Simulation summary

Mo2BSi (space group P6_3/mmc, hexagonal) | DFT (PBEsol) | lowest optical phonon at the zone centre (negative if imaginary) 126.5 cm⁻¹ | resistivity from phonons at 300 K (in the basal plane) 31.82 μΩ cm | resistivity from phonons at 300 K (along c) 27.43 μΩ cm | electron-phonon coupling constant λ 0.691 | electrons' mean free path at 300 K 4.412 nm
Cd3Hg3Se5Te (space group P3m1, trigonal), (10-10) biaxial strain, ε = -0.5% | DFT (r2SCAN) | lowest optical phonon at the zone centre (negative if imaginary) 14.97 cm⁻¹
Pt3Cu2Ge (space group Cmmm) | HSEsol | lowest optical phonon at the zone centre (negative if imaginary) 54.53 cm⁻¹
n = 2 Ruddlesden–Popper Sr3Ti2O7, (001) biaxial strain, ε = +1.6% | DFT (PBEsol) | lowest optical phonon at the zone centre (negative if imaginary) -89.84 cm⁻¹ | mean electronic relative permittivity 5.412 | long-wavelength refractive index (mean over directions) 2.326 | birefringence (extraordinary less ordinary index) -0.037 [lab value: unstrained Sr3Ti2O7 (I4/mmm): electronic permittivity = 4.7 (powder, infrared reflectivity fit)]
Mg2In (space group Pmmn, orthorhombic) | DFT (PBEsol) | lowest optical phonon at the zone centre (negative if imaginary) 47.11 cm⁻¹ | electron-phonon coupling constant λ 0.375 | electrons' mean free path at 300 K 14.44 nm
Fr4ZnSb2 (space group R-3m, rhombohedral) | hybrid DFT (HSE06) | lowest optical phonon at the zone centre (negative if imaginary) 18.18 cm⁻¹
Ga4CN2O (space group I-42m, tetragonal) | DFT (r2SCAN) | lowest optical phonon at the zone centre (negative if imaginary) 170.2 cm⁻¹ | mean lattice thermal conductivity at 300 K 50.19 W/(m K) | lattice thermal conductivity across the c axis at 300 K 49.69 W/(m K) | lattice thermal conductivity along the c axis at 300 K 51.20 W/(m K) | mean lattice thermal conductivity at 300 K with a single isotope of each element 51.95 W/(m K)
Nb2MoPt (space group P4/mmm, tetragonal) | MACE-MPA-0 (machine-learned potential) | lowest optical phonon at the zone centre (negative if imaginary) 68.62 cm⁻¹
Ti3GaC (space group Cmcm), -1.6% uniaxial strain along [001] | MACE-MPA-0 (machine-learned potential) | lowest optical phonon at the zone centre (negative if imaginary) 116.5 cm⁻¹
CdHfN2 (space group R-3m, rhombohedral) | DFT (r2SCAN) | lowest optical phonon at the zone centre (negative if imaginary) 66.55 cm⁻¹ | mean electronic relative permittivity 8.466 | long-wavelength refractive index (mean over directions) 2.910
Sc3HfSn2N2 (space group P3m1, trigonal) | MACE-MPA-0 (machine-learned potential) | lowest optical phonon at the zone centre (negative if imaginary) 60.28 cm⁻¹
WTa3 (space group Cmmm, orthorhombic) | PET-MAD-S 1.6 (machine-learned potential) | lowest optical phonon at the zone centre (negative if imaginary) 57.12 cm⁻¹
CaLa2Zn (space group P4/mmm, tetragonal), (100) biaxial strain, ε = -0.8% | PET-OMat-S (machine-learned potential) | lowest optical phonon at the zone centre (negative if imaginary) 72.36 cm⁻¹
half-Heusler TiPtGe (space group F-43m), +2% uniaxial strain along [001], other dimensions held | WC | lowest optical phonon at the zone centre (negative if imaginary) 189.7 cm⁻¹
Na2AgAuTe2 (space group P-6m2) | DFT (LDA) | lowest optical phonon at the zone centre (negative if imaginary) -61.59 cm⁻¹
W (space group Pm-3n), +2.4% biaxial strain in the (110) plane, other dimensions held | DFT (r2SCAN) | lowest optical phonon at the zone centre (negative if imaginary) 89.04 cm⁻¹
Be2SnSiAs4 (space group I-4, tetragonal) | DFT (r2SCAN) | lowest optical phonon at the zone centre (negative if imaginary) 100.8 cm⁻¹
GaAlPAs (space group R3m, rhombohedral), -2% uniaxial deformation along [0001] | DFT (r2SCAN) | lowest optical phonon at the zone centre (negative if imaginary) 76.71 cm⁻¹
Mg4S2SeTe (space group Amm2, orthorhombic) | SevenNet-0+D3(BJ) (machine-learned potential) | lowest optical phonon at the zone centre (negative if imaginary) 46.62 cm⁻¹
Ba2TeCl2 (space group P-3m1) | DFT (LDA) | lowest optical phonon at the zone centre (negative if imaginary) 69.13 cm⁻¹
Hg3ZnS2Te2 (space group Pmm2), +2.4% biaxial strain in the (001) plane | DFT (r2SCAN) | lowest optical phonon at the zone centre (negative if imaginary) 16.93 cm⁻¹
AgCuSb (space group F-43m, cubic), (001) biaxial strain, ε = -4.5% | hybrid DFT (HSE06) | lowest optical phonon at the zone centre (negative if imaginary) 65.13 cm⁻¹
Mg2RuGa3 (space group R-3m, rhombohedral) | DFT (PBEsol) | lowest optical phonon at the zone centre (negative if imaginary) 52.24 cm⁻¹
Ba3Zr2PbO9 (space group P-3m1, trigonal) | MACE-MPA-0 (machine-learned potential) | lowest optical phonon at the zone centre (negative if imaginary) -49.91 cm⁻¹